DFT (LDA) gives layered hexagonal (held flat) GaN with Sc on 50% of the cation sites (clamped to the wurtzite phase's (0001) plane at +3% biaxial strain, one quasi-random Ga24Sc24N48 cell) (remark: not checked against measurements) an a-axis lattice constant of 3.459 Å and a unit-cell parameter c of 4.480 Å. In the lab, Ge (Fd-3m) shows a = 5.658 Å (diamond, table headed low temperature). HSE06 (as a correction to r²SCAN forces) predicts that germanium-I has a cell parameter a of 5.675 Å. r²SCAN+rVV10 predicts that ZnO, layered hexagonal, buckling suppressed by constraint, Mg dopant on 41.7% of cation sites (zero stress, one Zn28Mg20O48 special quasirandom structure (SQS)) (remark: not checked against measurements) has an a-axis lattice constant of 3.447 Å and a unit-cell parameter c of 4.306 Å. As measured, Zn2Ca (Imma) has a = 4.591, b = 7.337, c = 7.667 Å (on the paper's own axes). DFT-r2SCAN predicts that orthorhombic Zn2Ca (Imma) (lattice parameters a < b < c) has a cell parameter a of 4.539 Å, a cell parameter along the b axis of 7.328 Å and a c-axis length of 7.439 Å. DFT-r2SCAN predicts that Li-Zr codoped zincblende GaN with 4.17% and 8.33% of the cations replaced, respectively (zero stress, one Ga42Zr4Li2N48 special quasirandom structure (SQS)) (remark: not checked against measurements) has an a-axis lattice constant of 4.546 Å. DFT-r2SCAN predicts that Al,Ti-codoped polar orthorhombic (Pca2_1) ZrO2 with Al on 12.5% and Ti on 6.25% of the cation sites and compensating vacancies on 3.12% of the O sites (zero stress, one Zr26Al4Ti2O62 special quasirandom structure (SQS)) (remark: not checked against measurements) has an a-axis lattice constant of 5.280 Å, a cell parameter b of 5.002 Å and a unit-cell parameter c of 5.090 Å. r²SCAN+rVV10 predicts that rutile TiO2 ((100) film clamped to the lattice of IrO2, space group Pnn2, the ideal rutile cell's axes) (remark: not checked against measurements) has an a-axis lattice constant of 4.526 Å, a unit-cell edge length b of 4.474 Å, a c-axis length of 3.161 Å and a formula-unit volume of 32.00 Å³. DFT-r2SCAN predicts that hexagonal zirconium (P63/mmc) has a cell parameter a of 3.245 Å and a c-axis length of 5.155 Å. r²SCAN+rVV10 gives polar orthorhombic (Pca21) HfO2 with Sc on 6.25% of the cation sites and F on 3.12% of the anion sites (stress-free, one quasi-random Hf30Sc2O62F2 cell) (remark: not checked against measurements) an a-axis lattice constant of 5.229 Å, a cell parameter b of 5.018 Å and a unit-cell parameter c of 5.049 Å. DFT (LDA) predicts that GaN, layered hexagonal, buckling suppressed by constraint, Y dopant on 8.33% of cation sites (pinned to the wurtzite polymorph's (0001) surface mesh, biaxial in-plane strain of +1%, cation disorder from a single Ga44Y4N48 SQS) (remark: not checked against measurements) has an a-axis lattice constant of 3.238 Å and a unit-cell parameter c of 4.931 Å. DFT-r2SCAN gives Ge-doped layered hexagonal GaN with charge-compensating cation vacancies (Ge on 12.5%, vacancies on 4.17% of cation sites), layers held flat (zero stress, one Ga40Ge6N48 special quasirandom structure (SQS)) (remark: not checked against measurements) an a-axis lattice constant of 3.286 Å and a unit-cell parameter c of 4.757 Å. As measured, Ti (P63/mmc) has a = 2.951, c = 4.683 Å (polycrystal, X-ray diffraction). DFT-PBEsol predicts that α-titanium (P63/mmc) (remark: the lattice has imaginary phonons at 295 K in one or more functionals) has a cell parameter a of 2.901 Å and a c-axis length of 4.5903 Å. DFT-PBEsol predicts that an anatase TiO2 supercell of 16 formula units with 1 Al and 1 V substituting for Ti (relaxed to zero stress, lowest-energy configuration sampled, SG P1, axes as in ideal anatase, a ≤ b) (remark: not checked against measurements) has an a-axis lattice constant of 3.756 Å, a unit-cell edge length b of 3.769 Å, a c-axis length of 9.489 Å, a formula-unit volume of 33.58 Å³ and a largest departure of a unit-cell angle from 90° of 0.2 °. DFT-PBEsol gives anatase TiO2 with 1 Si for Ti in 16 formula units (stress-free, space group P-4m2, the ideal anatase cell's axes a ≤ b) (remark: not checked against measurements) an a-axis lattice constant of 3.750 Å, a unit-cell edge length b of 3.750 Å, a c-axis length of 9.516 Å and a formula-unit volume of 33.46 Å³. r²SCAN+rVV10 predicts that B-substituted wurtzite Ga0.75Sc0.25N (2.08% cation-site substitution) (zero stress, one Ga35Sc12BN48 special quasirandom structure (SQS)) (remark: not checked against measurements) has an a-axis lattice constant of 3.256 Å and a unit-cell parameter c of 5.164 Å. r²SCAN+rVV10 predicts that layered hexagonal (held flat) Al0.83Sc0.17N with Lu on 8.33% of the cation sites (stress-free, one quasi-random Al36Sc8Lu4N48 cell) (remark: not checked against measurements) has an a-axis lattice constant of 3.408 Å and a unit-cell parameter c of 4.290 Å. DFT-PBEsol gives perovskite SrTiO3 with 3 Ba for Sr in 4 formula units (lowest arrangement found, (001) film at -2% biaxial strain, space group P4mm, pseudocubic axes a ≤ b) (remark: not checked against measurements; for one orientation of the dopants) an a-axis lattice constant of 3.886 Å, a unit-cell edge length b of 3.886 Å, a c-axis length of 4.082 Å, a formula-unit volume of 61.66 Å³ and a mean bridging-anion bond angle between neighbouring octahedra of 173.3 °. DFT (LDA) gives the polar Pca2₁ phase of Hf0.5Zr0.5O2 with 12.5 cat.% La and compensating vacancies on 3.12% of O sites ((001) growth plane, +2% biaxial strain, disorder represented by a single quasi-random Hf14Zr14La4O62 supercell) (remark: not checked against measurements; the polar phase is strongly distorted) an a-axis lattice constant of 5.332 Å, a cell parameter b of 5.169 Å and a unit-cell parameter c of 5.043 Å. DFT (LDA) predicts that polar orthorhombic (Pca21) HfO2 with Ca on 3.12% of the cation sites and compensating vacancies on 1.56% of the O sites ((001) film at +3% biaxial strain, one quasi-random Hf31CaO63 cell) (remark: not checked against measurements) has an a-axis lattice constant of 5.341 Å, a cell parameter b of 5.130 Å and a unit-cell parameter c of 4.925 Å. r²SCAN+rVV10 predicts that zb-Al0.67Sc0.33N:Gd with Gd on 8.33% of cation sites (zero stress, one Al28Sc16Gd4N48 special quasirandom structure (SQS)) (remark: not checked against measurements) has an a-axis lattice constant of 4.607 Å. Experimentally, Pb3Na (Pm-3m) has a = 4.884 Å (AuCu3 I type (L1_2)). DFT-PBEsol gives L12 Pb3Na a cell parameter a of 4.853 Å. DFT-r2SCAN predicts that hexagonal Ni6MgGe6 (P6/mmm) has a cell parameter a of 5.041 Å and a c-axis length of 7.792 Å. DFT (LDA) gives the polar Pca2₁ phase of HfO2 with 12.5 cat.% Al and compensating vacancies on 3.12% of O sites ((001) growth plane, 0% biaxial strain, disorder represented by a single quasi-random Hf28Al4O62 supercell) (remark: not checked against measurements; a more distorted form of the stress-free polar phase is lower) an a-axis lattice constant of 5.182 Å, a cell parameter b of 4.937 Å and a unit-cell parameter c of 4.979 Å. DFT-r2SCAN predicts that wurtzite ZnO with Be on 25% of the cation sites ((0001) film at +1% biaxial strain, one quasi-random Zn36Be12O48 cell) (remark: not checked against measurements) has an a-axis lattice constant of 3.128 Å and a unit-cell parameter c of 4.944 Å.